Computed values

ordered Ge₀.₂₅Si₀.₇₅O₂ (Cmmm, No. 65)
functional: DFT-PBE
calculated band-gap energy: 3.77 eV

3R-MoS₂ (R3m, No. 160), two-dimensional (2D) nanosheet, 3 ML
functional: hybrid DFT (HSE06)
calculated band-gap energy: 1.54 eV

CaBrCl (P2/m)
functional: HSE06@PBE
calculated band-gap energy: 6.39 eV

2H-S₂W (P6₃/mmc, No. 194), two-dimensional (2D) nanosheet, 3 ML
functional: HSE06@PBE
calculated band-gap energy: 1.75 eV
expt.: S2W (P63/mmc): band gap 2.56 eV (film, 1 layer, UPS and inverse photoemission)

NaSn2As2 (R-3m), (11-20) surface, 4.1 Å film
functional: DFT (r2SCAN)
calculated band-gap energy: 0.00 eV
expt.: bulk NaSn2As2 (R-3m): band gap 0 eV (metallic, no gap)

Mg₃N₈Si₄Zn (P1, No. 1)
functional: optB88-vdW
calculated band-gap energy: 3.67 eV

quartz (O₂Si) (P3₂21, No. 154)
functional: LAK
calculated band-gap energy: 6.16 eV
expt.: band gap 8.9 eV (hexagonal, direct)

(110)-oriented Co₃Mn surface (P4/mmm, No. 123), t_film = 3.9 Å
functional: WC
calculated band-gap energy: 0.00 eV